[DFT (PBEsol)] α-molybdenum diboride (P6/mmm): ρ × λ parallel to the c axis = 4.558 10⁻¹⁶ Ω m²
[PET-OMat-S (machine-learned potential)] ordered Cd0.5Hg0.5S0.5Te0.5 (R3m), (11-20)-oriented surface, d_slab = 4.4 Å: E_surf = 0.1 J/m^2
[r²SCAN+D4] ordered In0.75Ga0.25Se0.375S0.625, 2D form (remark: doubtful): IP = 6.5 eV
[r²SCAN+rVV10] rutile-type ruthenium dioxide: density of states within about 0.2 eV of the Fermi energy = 0.514 states/eV per atom
[DFT (PBEsol)] titanium iridium silicide (TiIrSi2) (Pmc2_1): mean atomic volume = 14 Å3/atom
[DFT (PBE)] Al6C3N2 (R-3m), neutral N vacancy, 33-atom cell: mean radial displacement of the defect's first coordination shell (positive outward) = 0.064 Å, maximum host-atom displacement = 0.220 Å
[r2SCAN meta-GGA] MnS (R-3m), Ga substituting for Mn, 1 in 14: total magnetic moment per cell = 4.001 μ_B, largest local magnetic moment (spin contribution) = 4.344 μ_B
[DFT (PBEsol)] fcc palladium, (001)-oriented surface, d_slab = 5.8 Å: calculated band-gap energy = 0.0 eV; vs experiment: bulk Pd (Fm-3m): band gap = 0 eV (a metal, no gap)
[DFT (PBE)] PdCoO2 delafossite, (11-20)-oriented surface, d_slab = 4.2 Å: workfunction = 4.5 eV; vs experiment: PdCoO2 (R-3m): work function = 7.8 eV (single crystal, (0001) face, scanning tunnelling microscopy)
[DFT-LDA] tantalum tin selenide (TaSnSe4) (P2/m), 2D form, 1L: workfunction = 5.6 eV
[r²SCAN+SOC] Cu2Sb (P4/nmm), (001) surface, 18.4 Å film (remark: doubtful): density of states within about 0.2 eV of the Fermi energy = 0.355 states/eV per atom
[DFT (PBE)] rock-salt NbC (Fm-3m): mean atomic volume = 11 Å3/atom; vs experiment: volume = 11.16 Å³/atom (diffraction)
[SevenNet-0 (machine-learned potential)] WGeSi (I4mm), (100) surface, 4.9 Å film: E_surf = 1.4 J/m^2
[PET-OMAD-S (machine-learned potential)] rock-salt titanium carbide, (001)-oriented surface, d_slab = 12.9 Å: E_surf = 2.0 J/m^2; vs experiment: TiC (Fm-3m): mean surface energy = 1.19 J/m² (polycrystal)
[DFT (PBE)] dhcp cobalt (P6_3/mmc), (0001)-oriented surface, d_slab = 10.1 Å: density of states within about 0.2 eV of the Fermi energy = 0.974 states/eV per atom, spin polarisation of the electronic states near the Fermi level = -68.35 %, largest local magnetic moment (spin contribution) = 1.706 μ_B
[DFT (PBE)] ordered Al0.2Sc0.8N (R-3m), neutral nitrogen vacancy (V_{N}) (site 3 of 3), pure-element reservoirs, 40-atom supercell: defect formation enthalpy ΔHf = 3.5 eV
[DFT (PBEsol)] alpha-bismuth ferrite, lead replacing bismuth (Pb_{Bi}), 1 in every 6 substituted (remark: doubtful): length of lattice vector c = 13.56 Å
[PW91] SeS (selenium monosulfide) (P4/mmm), (001)-oriented surface, d_slab = 8.2 Å: density of states within about 0.2 eV of the Fermi energy = 0.553 states/eV per atom
[HSE06@PBE] MgCdZnO3 (Cm): calculated smallest direct gap = 2.439 eV
[optB88-vdW] ordered W0.25Mo0.75Te2 (Imm2), neutral tungsten on the molybdenum site (W_{Mo}) (site 1 of 2), 24 atoms/cell: calculated largest energy gap near the Fermi level = 0.752 eV, calculated HOMO-LUMO energy gap ΔEHL = 0.752 eV
[DFT-LDA] wurtzite GaP (P63mc), (10-10) surface, 6.7 Å film: IP = 5.5 eV; vs experiment: GaP (F-43m): ionisation energy = 6.01 eV
[DFT (PBEsol)] Ru (Fm-3m), (110) surface, 5.3 Å film: density of states within about 0.2 eV of the Fermi energy = 1.363 states/eV per atom
[r²SCAN+rVV10] Mn2P2As3Cl3 (P31m): density of states within about 0.4 eV of the Fermi energy = 0.141 states/eV per atom, spin polarisation of the electronic states near the Fermi level = 27.10 %, largest local magnetic moment (spin contribution) = 4.220 μ_B
[DFT (PBEsol)] Ta (Im-3m), (110) surface, 13.9 Å film: workfunction = 4.9 eV; vs experiment: work function = 4.8 eV (single crystal, (110) face, linear temperature fit extrapolated to 0 K, thermionic emission)